Calculated properties

Task: estimate the GW (G0W0 from PBE) result for Zn<sub>3</sub>H<sub>4</sub>O<sub>5</sub> [P-3m1, no. 164].
Answer: theoretical E<sub>g</sub>^dir 3.498 eV

Task: estimate the LDA result for a 2D slab of Mo<sub>3</sub>SSe<sub>3</sub>Te<sub>2</sub> (both in-plane lattice constants changed by +1%) (remark: doubtful).
Answer: CBM depth below vacuum 4.1 eV

Task: estimate the PET-OMat-S (machine-learned potential) result for Hf<sub>2</sub>SnBaO<sub>6</sub> [P4/mmm, no. 123] (at p = 5 GPa).
Answer: atomic volume 14 Å3/atom

Q: What does PBEsol give for B1 PbS (+2.4% strain along [001], no Poisson relaxation)?
A: The theoretical E<sub>g</sub>^dir is 0.281 eV.
When unstrained PbS (rocksalt, Fm-3m) is measured, the smallest direct gap is 0.41 eV (300 K, direct).

Q: What does RPBE give for Sn<sub>6</sub>Cu<sub>5</sub>Co [R-3, no. 148] (ε<sub>biax</sub> = -1.5% in the (0001) plane)?
A: The near-Fermi-level density of states (DOS, window half-width ≈ 0.4 eV) is 0.433 states/eV per atom.

Q: What does r2SCAN give for Ga<sub>2</sub>InN<sub>3</sub> [C222<sub>1</sub>, no. 20]?
A: The relative energy E<sub>rel</sub> (reference: I-4m2 ordering) is -9.644 meV/atom.

Q: What does MACE-MPA-0 (machine-learned potential) give for Co<sub>2</sub>Nb [Fd-3m, no. 227]?
A: The atomic volume is 13 Å3/atom.
Experimentally, it has a volume of 12.95 Å³/atom (diffraction).

Q: What does PW91 give for Al<sub>3</sub>P<sub>2</sub>As [P3m1, no. 156]?
A: The theoretical E<sub>g</sub>^dir is 2.352 eV.

Task: estimate the r2SCAN result for ZnMn [Pm-3m, no. 221] (remark: doubtful; without LO-TO splitting).
Answer: highest optical phonon frequency at Γ 216 cm-1

Q: What does BLYP give for Mg2Cu4S3Se3 [P3m1] (remark: doubtful: it includes the strain energy of another functional's geometry)?
A: The E<sub>form</sub> is -0.5 eV/atom.

Q: What does LDA give for PtCoGeSi [Pmn2<sub>1</sub>, no. 31]?
A: The density is 10.82 g cm⁻³, the mean distance to the closest neighbouring atom is 2.331 Å, the unit-cell parameter a is 3.471 Å, the b-axis lattice constant is 5.278 Å, the c-axis lattice parameter is 5.944 Å and the average distance from the Pt site to its 10 nearest neighbors is 2.594 Å.

Task: estimate the MACE-MPA-0 (machine-learned potential) result for Zn<sub>2</sub>CdCuO<sub>4</sub> [Pm, no. 6].
Answer: incompressibility 112 GPa